Calculated properties

compound & space group & system & theory & remark & result & experimental value \\
\hline
cubic carbon (C) & Fd-3m & - & GLLB-SC & - & theoretical band gap 5.38 eV & band gap = 5.45 eV (diamond) \\
(11-20) trigonal Cd3S2Te surface & P-3m1 & 8.0 Å thick & PBE & - & surface energy per unit area 0.32 J/m2 & - \\
K2BiSbO6 & R3 & - & PBEsol+D3 & - & E_f -1.44 eV per atom & - \\
orthorhombic ScVNi3N5 & Amm2 & - & MACE-MPA-0 (machine-learned potential) & - & E_f 0.00 eV per atom & - \\
(110) cubic zirconium nitride surface & - & 9.7 Å thick & optB88-vdW & - & density of electronic states g(E) within roughly 0.2 eV on either side of the Fermi level 0.381 states/eV per atom & - \\
monoclinic Ga6AlInP8 & Pm & - & PBE & - & ρ 3.900 g/cc; ⟨d_NN⟩ 2.388 Å; lattice constant a 6.808 Å; b 3.931 Å; cell length c 13.05 Å; angle between the a and c axes of the conventional cell 100.0 degrees & - \\
monoclinic InGaAl2O6 & Cm & - & PBEsol & - & theoretical max. energy gap near E_F 2.705 eV; theoretical energy gap between occupied and unoccupied states 2.705 eV & - \\
monoclinic Al8C3Ge3 & Cm & - & PBEsol & doubtful: it includes the strain energy of another functional's geometry & E_f 0.15 eV per atom & - \\
Pb4S2SeTe & C2/m & (100) surface, 7.0 Å film & r2SCAN & - & ionization potential (IP) 5.35 eV & - \\
orthorhombic GeSiO4 & Cmmm & - & HSE06@PBE & - & theoretical minimum direct band gap 5.044 eV & - \\
orthorhombic SnGeO4 & Cmmm & - & HSEsol & - & theoretical band gap 2.70 eV & - \\
VIr3 & Pm-3m & (111) surface, 8.8 Å film & r2SCAN & - & theoretical band gap 0.00 eV & - \\
(11-20) trigonal Ge3Si surface & P3m1 & 12.0-Å-thick slab passivated with hydrogen & r2SCAN & - & theoretical band gap 1.13 eV & - \\
zirconium monosulfide (ZrS) & - & thin film exposing the (10-10) face, t ≈ 12 Å, outermost S atoms replaced with N & HSE06 & - & theoretical band gap 0.00 eV & - \\
(11-20) trigonal ScAlN2 surface & P3m1 & 5.0 Å thick & PBEsol & - & ⟨d_NN⟩ 1.891 Å; z_max − z_min of the slab's atomic positions 3.475 Å; min. internuclear distance 1.816 Å & - \\
rock-salt zirconium carbide & Fm-3m & - & RPBE & doubtful: it includes the strain energy of another functional's geometry & E_f -0.92 eV per atom & formation enthalpy = -181.7 kJ/mol (B1, 298 K) \\
BiSb3Se4Te2 & Pm & sheet, 2 layers & PBE+D3(BJ) & - & ionization potential (IP) 5.20 eV & - \\
tetragonal W5Mo2 & I4/mmm & Nb_Mo center, dopant: Nb, 10% & PBE & - & density of electronic states g(E) within roughly 0.4 eV on either side of the Fermi level 0.498 states/eV per atom & - \\
orthorhombic SnSi2CGe2 & Imm2 & - & PBEsol & - & lattice constant a 3.626 Å; b 3.844 Å; cell length c 16.47 Å; ρ 4.807 g/cc; ⟨d_NN⟩ 2.231 Å; min. internuclear distance 2.034 Å & - \\
beta-gallium(II) sulfide & P63/mmc & isolated sheet, 2L & HSE06@PBE & - & theoretical band gap 2.81 eV & GaS (beta-GaS, hexagonal layered, P63/mmc): band gap = 2.44 eV (few layers, 10.3 nm, spectroscopic imaging ellipsometry) \\
ZrTaTe4 & P-3m1 & Br substituting for Te (next to 3 Zr), 6.25% Br & r2SCAN & - & density of electronic states g(E) within roughly 0.4 eV on either side of the Fermi level 0.473 states/eV per atom & - \\
L12 AgPt3 & Pm-3m & - & revPBE & - & E_f 0.03 eV per atom & - \\
ThRu2Ge2 & I4/mmm & - & PET-OMat-S (machine-learned potential) & - & E_f -0.67 eV per atom & - \\
monoclinic YSc6AlN8 & C2/m & neutral v_N center (next to 5 Sc and 1 Y), 32-atom host supercell, chemical potentials taken from the elemental phases & SevenNet-l3i5 (machine-learned potential) & - & defect formation enthalpy ΔH_f 3.38 eV & - \\
monoclinic ZrTiS2Se2 & Pm & - & optB88-vdW & - & V/N 22.8 Å³ per atom & - \\
(110) tetragonal RuRhAl2 surface & P4/mmm & 4.2 Å thick & PBE & - & density of electronic states g(E) within roughly 0.2 eV on either side of the Fermi level 1.034 states/eV per atom & - \\
orthorhombic InGaS2 & Pmn21 & - & PBEsol & - & direction-averaged hole mass m_h (harmonic mean) 0.487 m₀; G_Hill 25.00 GPa; E_VRH 60.66 GPa; polycrystalline Poisson's ratio ν (Hill average) 0.213; polycrystalline longitudinal elastic wave velocity v_l 3.766 km s⁻¹ & - \\
Ag3PS4 & Pmn21 & (100) surface, 11.3 Å film & r2SCAN & - & CBM depth below vacuum 3.64 eV & - \\
tetragonal HfZr3O8 & I-42m & Ta_Zr center (site 1 of 2), 1/12 substitution & r2SCAN & - & theoretical max. energy gap near E_F 4.025 eV; theoretical energy gap between occupied and unoccupied states 0.176 eV & - \\
(100) orthorhombic TiNbO4 surface & Cmmm & 6.6 Å thick & MACE-MPA-0 (machine-learned potential) & - & surface energy per unit area 0.51 J/m2 & - \\
rhombohedral ZrTiN2 & R-3m & neutral v_Zr center, 32-site supercell & optB86b-vdW & - & density of electronic states g(E) within roughly 0.4 eV on either side of the Fermi level 0.327 states/eV per atom & - \\
magnesium oxide (MgO) & - & (001) slab, 8.5 Å thick & LDA & - & theoretical band gap 4.00 eV & bulk MgO (magnesia, Fm-3m): band gap = 7.8 eV \\